First-principles data

- Al2CCr5N2 [R-3m], at the lattice parameters of Ti5Al2CN2: HSE06 total magnetic moment per atom 1.50 Bohr magnetons per atom
- CePt2Zn3 [P6/mmm]: rMS-RPBEl total magnetic moment per atom 0.15 Bohr magnetons per atom
- NiPd3Zn2 [P4/mmm]: PBEsol total magnetic moment per atom 0.09 Bohr magnetons per atom
- TiAl3-type Pd3V: optPBE-vdW (remark: not the ground state) total magnetic moment per atom 0.17 Bohr magnetons per atom
- FeNi2Pd6 [Fmmm], (001) in-plane biaxial strain of +1.2%: BEEF-vdW total magnetic moment per atom 0.72 Bohr magnetons per atom
- Co3IrMoNi3 [P-4m2]: r2SCAN total magnetic moment per atom 0.87 Bohr magnetons per atom
- Fe3Ta2V [P63/mmc]: r2SCAN (remark: doubtful) total magnetic moment per atom 0.96 Bohr magnetons per atom
- Pd3Pt2Ni3 [R3m], at 8 GPa: r2SCAN total magnetic moment per atom 0.53 Bohr magnetons per atom
- NOScV [P4/mmm], at the lattice parameters of LuVNO: mTASK total magnetic moment per atom 0.00 Bohr magnetons per atom
- AuNi [Pm-3m], at the lattice parameters of PdAu: BEEF-vdW (remark: doubtful) total magnetic moment per atom 0.18 Bohr magnetons per atom
- FeCl2F6 [R-3], on the lattice of OsCl2F6: OFR2 total magnetic moment per atom 0.22 Bohr magnetons per atom
- Hf6P2TiZr [P4/mmm]: r2SCAN+D3(BJ) total magnetic moment per atom 0.19 Bohr magnetons per atom
- Al3Co4Ti2 [P-3m1]: r2SCAN total magnetic moment per atom 0.45 Bohr magnetons per atom
- Hf3TiFe2 [Amm2]: PBEsol+SOC total magnetic moment per atom 0.12 Bohr magnetons per atom
- V2CrRh5 [Amm2], Amm2 order with 100% unlike pairs: r2SCAN (remark: not the ground state) total magnetic moment per atom 0.33 Bohr magnetons per atom
- MnRbSe2 [I-4m2]: LDA total magnetic moment per atom 0.99 Bohr magnetons per atom
- D022 Pt3V [I4/mmm], (100) in-plane biaxial strain of +1.5%: OFR2 total magnetic moment per atom 0.23 Bohr magnetons per atom; vs lab value: unstrained Pt3V (I4/mmm): saturation moment per atom = 0.025 μB (4.2 K, high-field magnetization to 150 kOe)
- V2TiSi2C5 [P3m1], on the lattice of W2TiSi2C5: r2SCAN total magnetic moment per atom 0.06 Bohr magnetons per atom
- MoFeIr2 [Pmmm], on the lattice of CrFeIr2: TM total magnetic moment per atom 0.58 Bohr magnetons per atom
- Co4Ir2MoTa [Cmmm], uniaxially strained by +1.5% along [001], zero transverse strain: PBEsol total magnetic moment per atom 0.11 Bohr magnetons per atom
- C2La2Mn [I4/mmm]: AM05 total magnetic moment per atom 0.29 Bohr magnetons per atom
- MnNiTe2O8 [P-3m1]: MS2 total magnetic moment per atom 0.25 Bohr magnetons per atom
- CoFe4Ga5 [P4/mmm], (001) in-plane biaxial strain of +2%: BEEF-vdW total magnetic moment per atom 0.25 Bohr magnetons per atom
- Hf6MnPd4Ti [I4mm], +3% shear deformation between [110] and [001]: r2SCAN (remark: not the ground state; doubtful) total magnetic moment per atom 0.18 Bohr magnetons per atom